| formula | space group | lab value | theory | remark | result |
|---|---|---|---|---|---|
| hexagonal Ni3 Sm1 Sn2 | P6/mmm, no. 191 | - | PBE | 4f levels left out | theoretical band gap Eg 0.00 eV |
| LuFe2O4 | Cm | LuFe2O4 (R-3m): net moment = 0.414 μB/atom (a saturated moment, from the magnetisation) | r2SCAN+U | - | site magnetic moment (max.) 3.82 Bohr magnetons; saturation magnetic polarisation Js 0.07 T; magnitude of the spin polarization at the Fermi level 16 %; ferromagnetic stabilization energy relative to the lowest competing magnetic order -29 meV per magnetic atom |
| orthorhombic Na1 Nb2 O4 | Pmm2, no. 25 | - | r2SCAN | - | formation energy -2.55 eV/atom |
| rhombohedral ordered CeSb₀.₅As₀.₅ | R-3m, no. 166 | - | r2SCAN+rVV10 | the magnetic order is undecided | magnetization M 0.00 Bohr magnetons per atom |
| ilmenite-type zinc metasilicate | - | ZnSiO3 (C2/c): volume = 11.05 Å³/atom (diffraction) | PBE | - | mean atomic volume 9.3 Å^3/atom |
| tetragonal B2 La1 Os2 | I4/mmm, no. 139 | - | r2SCAN | - | bulk modulus B0 129 GPa |
| rhombohedral silver aluminum sulfide | R-3m, no. 166 | AgAlS2 (I-42d): band gap = 3.13 eV (single crystal, room-temperature gap) | HSE06 | - | theoretical minimum direct energy gap 2.08 eV |
| orthorhombic Ba1 Fe1 O6 Ra1 Te1 | Cccm, no. 66 | - | r2SCAN+U | - | theoretical band gap Eg 1.19 eV |